Computed values

1. ordered Zr₀.₅Ti₀.₅O₂ (space group C2/m, no. 12): GGA-PBEsol calculated band gap 2.69 eV; vs experimental value: Zr0.5Ti0.5O2 (alloy, Pbcn): band gap = 3.65 eV (diffuse reflectance at room temperature)
2. LaSO(110) surface (space group Cmce, no. 64), film 10.7 angstroms in thickness: GGA-PBEsol EA 1.83 eV
3. MnNiAlSi (space group F-43m, no. 216): GGA-PBEsol density of states within about 0.2 eV of the Fermi energy 0.566 states/eV per atom, Fermi velocity averaged over the Fermi surface 2.655 10⁵ m/s, spin polarization P close to the Fermi level 37.13 %, highest spin magnetic moment among all atomic sites 0.225 μ_B
4. HfSiO₄ (space group F-43m, no. 216), neutral silicon-site vacancy (V(Si)), simulation box of 24 atoms: r2SCAN+D3(BJ) net magnetic moment of the simulation cell (spin only) 4 μ_B, highest spin magnetic moment among all atomic sites 1.097 μ_B
5. Sn2GeS2Se4, sheet: HSE (remark: doubtful) E_vac − E_VBM 6.23 eV
6. LiGaO2 (space group Pna21), (100) surface, 8.1 Å film: MACE-MPA-0+D3(BJ) (machine-learned potential) surface energy γ 1.52 J/m^2
7. ordered Si₀.₅Ge₀.₅(100) surface (space group Ama2, no. 40), H-terminated 9.8 Å slab: r²SCAN surface energy referenced to the bulk and molecular H₂ 0.230 J/m^2
8. GaP: PBE+D3(BJ) formation energy from the elements -0.39 eV per atom; vs experimental value: formation enthalpy = -24 kcal/mol (298 K)
9. CoNiGeSi(010) surface (space group Pmc2₁, no. 26), film 5.9 angstroms in thickness: GGA-PBE vacuum work function 4.29 eV
10. MgCuAl₂ (space group Cmcm, no. 63): GGA-PBEsol density of states within about 0.2 eV of the Fermi energy 0.283 states/eV per atom
11. ordered GaTe₀.₂₅Se₀.₂₅S₀.₅ (space group R3m, no. 160), neutral selenium-site vacancy (V(Se)), 32-atom host supercell, chemical potentials taken from the elemental phases: PBE+D3(BJ) E_form 2.88 eV
12. ordered Ta₀.₅Nb₀.₅As₀.₂₅P₀.₇₅ (space group Cm, no. 8), neutral antisite arsenic on the phosphorus sublattice (As(P)) (site 2 of 3), 24-atom host supercell, chemical potentials taken from the elemental phases: r²SCAN E_form 0.78 eV
13. ordered Zr₀.₅Ti₀.₅N(10-10) surface (space group R-3m, no. 166), film 4.5 angstroms in thickness: GGA-PBE vacuum work function 3.45 eV
14. ordered CdSi₀.₅Ge₀.₅As₂ (space group I-4, no. 82): r²SCAN cell volume per atom 24.6 Å^3/atom
15. B2 LaZn, zinc-site aluminum (Al(Zn)), 1 of 16 replaced: GGA-PBEsol density of states within about 0.4 eV of the Fermi energy 0.912 states/eV per atom
16. CdZnTe2 (space group R3m): HSE calculated widest band gap in the vicinity of the Fermi level 1.536 eV, calculated HOMO-LUMO energy gap ΔE_HL 1.536 eV
17. AgCuAl₂ (space group R3m, no. 160): MACE-MPA-0 (machine-learned potential) lowest zone-center optical phonon frequency (negative if imaginary) 71.70 cm^-1
18. diamond-cubic Ge (space group Fd-3m), (110) surface, 4.0 Å film, hydrogen-capped: GGA-PBEsol EA 3.09 eV
19. AgNiIn(100) surface (space group I4mm, no. 107), film 6.3 angstroms in thickness: DFT-LDA vacuum work function 4.35 eV
20. TiNiSi (space group F-43m), (110) surface, 7.9 Å film: GGA-PBE E_vac − E_VBM 4.09 eV
21. 2H-GaCuO₂(10-10) surface (space group P6₃/mmc, no. 194), film 5.2 angstroms in thickness: HSE06+D3(BJ) E_vac − E_VBM 5.84 eV
22. NdB6 (space group Pm-3m): LAK (remark: doubtful) density of states within about 0.4 eV of the Fermi energy 0.479 states/eV per atom
23. rock-salt HfC(001) surface (space group Fm-3m, no. 225), film 11.4 angstroms in thickness: PET-OMAD-S (machine-learned potential) surface energy γ 1.91 J/m^2; vs experimental value: HfC (phase not stated): mean surface energy = 2.13 J/m² (1723 K, multiphase equilibrium)
24. Mg₂CdZn₃O₆ (space group P3m1, no. 156), neutral oxygen-site vacancy (V(O)) (site 2 of 6), simulation box of 48 atoms: GGA-PBEsol calculated widest band gap in the vicinity of the Fermi level 0.766 eV, calculated HOMO-LUMO energy gap ΔE_HL 0.766 eV